Calculated properties

At the HSE06@PBE level, a sheet of PbZrBr6 (-1.5% biaxial strain in its plane) shows a theoretical smallest direct gap of 4.018 eV.
At the r2SCAN level, cubic perovskite LiTaO3 shows a theoretical smallest direct gap of 3.669 eV. When LiTaO3 (R3c) is measured, the smallest direct gap is 4.9 eV (298 K).
According to PBEsol, GeSi4C5 (I-4) has a theoretical smallest direct gap of 1.968 eV.
At the r²SCANh level, InSc2BN4 (Cm) (under biaxial strain of -1.5% in the (010) plane) shows a theoretical smallest direct gap of 1.956 eV.
According to LDA, Zn2SiGeN4 (Pc) (under biaxial strain of +1% in the (001) plane) has a theoretical smallest direct gap of 2.887 eV.
At the PBE level, In2AlN3 (P-3m1) (-2.4% uniaxial strain along [11-20]) shows a theoretical smallest direct gap of 0.826 eV.
At the mBJ level, Al2InGa3Sb6 (aluminum indium gallium antimonide) (P31m) shows a theoretical smallest direct gap of 0.624 eV.
At the HSE06 level, AlGaN2 (aluminum gallium nitride) (P3m1) shows a theoretical smallest direct gap of 4.407 eV.
At the HSE03 level, Zr2GeSiO8 (Pmmm) shows a theoretical smallest direct gap of 2.838 eV.
At the LAK level, In2AlSb3 (P3m1) shows a theoretical smallest direct gap of 0.404 eV.
At the HSE06 level, PbFCl (P63/mmc) (+1% uniaxial strain along [0001], other dimensions held) shows a theoretical smallest direct gap of 4.627 eV. In the lab, unstrained PbFCl (P4/nmm) shows an optical gap of 4.59 eV (single crystal, transmission edge).
According to HSEsol, 1T-HfSe2 (under biaxial strain of +1.5% in the (0001) plane) has a theoretical smallest direct gap of 1.975 eV. As measured, unstrained HfSe2 (1T, P-3m1) has a smallest direct gap of 2.02 eV (reflectivity).